DFT results

According to r2SCAN meta-GGA, the (11-20) facet of trigonal titanium tantalum carbide (TiTaC) (P3m1, no. 156) (7.6 Å slab) has an E_surf of 3.15 J/m².
According to r2SCAN+rVV10, the (110) facet of cubic intermetallic Y2RuNi (Fm-3m, no. 225) (7.1 Å slab) has an E_surf of 1.69 J/m².
At the SevenNet-l3i5 (machine-learned potential) level, v_Ga[0] (site 3 of 3) in monoclinic ordered Ga0.5Al0.5P0.25As0.75 (Cm, no. 8) (vs. pure elements, 32 atoms/cell) shows a formation enthalpy of 2.41 eV.
According to r2SCAN meta-GGA, Au_Hg in tetragonal potassium mercury tin selenide (K2HgSnSe4) (I-42m, no. 121) (1 in every 4 substituted) has an energy of substitution of 1.42 eV.
At the HISS level, the (101) surface of V8Ru (I4/mmm) (5.6 Å film) shows an electronic DOS in a window of about ±0.2 eV centered on the Fermi energy of 0.711 states/eV per atom.
According to HSE06 hybrid DFT, the (11-20) facet of rhombohedral SrGeF6 (R-3m, no. 166) (10.7 Å slab) has an E_surf of 0.18 J/m².
According to r2SCAN meta-GGA, a thin (010)-oriented layer of intermetallic Rh3CuZn2 (film thickness ~13 Å, {110}-oriented with respect to the parent cubic axes, Ni in place of the outermost Cu) (remark: doubtful) has a work function of 4.83 eV.
At the PBEsol+DMFT level, low-temperature orthorhombic La2NiO4 shows a calculated bandgap of 0.66 eV. Experimentally, it has an optical gap of 4.0 eV (for charge-transfer excitations, at an unstated temperature).
According to HSE06 hybrid DFT, v_Se[0] (site 2 of 7) in monoclinic ordered W0.75Mo0.25S0.25Se1.75 (Pm, no. 6) (24-atom simulation cell) has a calculated maximum gap around the Fermi energy of 0.728 eV and a calculated HOMO-LUMO gap of 0.728 eV.
According to r2SCAN meta-GGA, monoclinic Cu3AgCd2Ge2S4Se4 (C2, no. 5) has a reciprocal of the direction-averaged inverse hole effective mass of 0.297 m_0 and a formation energy referenced to the Fmm2 phases of Cu2CdGeS2Se2 and Ag2CdGeS2Se2 of 4.839 meV atom⁻¹.
At the sX-LDA level, a freestanding sheet of monoclinic ordered BiSbS0.5Te2.5 (P2/m, no. 10) (thickness of 2 layers) shows a calculated bandgap of 0.66 eV.
At the r2SCAN meta-GGA level, the (11-20) surface of La2Pt3PdSn2 (P3m1) (11.5 Å film) shows a work function of 3.69 eV.